DFT results

According to HSE06 hybrid DFT, Y3AsBi2 (P-3m1) (remark: without LO-TO splitting) has a highest zone-center phonon of 189 cm-1.
According to MACE-MPA-0 (machine-learned potential), In2Ga3As4Sb (Cm) (remark: without LO-TO splitting) has a highest zone-center phonon of 234 cm-1.
At the DFT (PBEsol) level, ZnMoN₂ (P6₃mc, no. 186) (under biaxial strain of +2% in the (101̄0) plane) (remark: without LO-TO splitting) shows a highest zone-center phonon of 798 cm-1.
At the r2SCAN meta-GGA level, K2NiF4-type C2S ([110] axis strained uniaxially by +1.6%) (remark: without LO-TO splitting) shows a highest zone-center phonon of 723 cm-1.
At the HSE06 hybrid DFT level, Ba₂Sn₃O₈ (C2/m, no. 12) (remark: without LO-TO splitting) shows a highest zone-center phonon of 629 cm-1.
When InP (F-43m) is measured, the highest zone-centre phonon is 302 cm⁻¹ (zinc blende, confocal micro-Raman). According to r2SCAN meta-GGA, zinc blende indium(III) phosphide (F4̄3m, no. 216) (remark: without LO-TO splitting) has a highest zone-center phonon of 296 cm-1.
At the HSEsol level, Li₂GaAlO₄ (I4̄, no. 82) (remark: without LO-TO splitting) shows a highest zone-center phonon of 753 cm-1.
According to HSE06 hybrid DFT, chalcopyrite magnesium silicon arsenide (I4̄2d, no. 122) (under biaxial strain of +1.5% in the (001) plane) (remark: without LO-TO splitting) has a highest zone-center phonon of 401 cm-1.
According to DFT (PBEsol), Ta₅Pt (C2/m, no. 12) (remark: without LO-TO splitting) has a highest zone-center phonon of 186 cm-1.
According to DFT (PBEsol), HgZn3S4 (Cm) (at 1 GPa) (remark: without LO-TO splitting) has a highest zone-center phonon of 337 cm-1.
At the DFT (PBEsol) level, La2Sc3In2N7 (R3m) (on the lattice of Y2Sc3In2N7) (remark: without LO-TO splitting) shows a highest zone-center phonon of 613 cm-1.
According to DFT (PBEsol), TiSi3O8 (C2/m) (remark: without LO-TO splitting) has a highest zone-center phonon of 883 cm-1.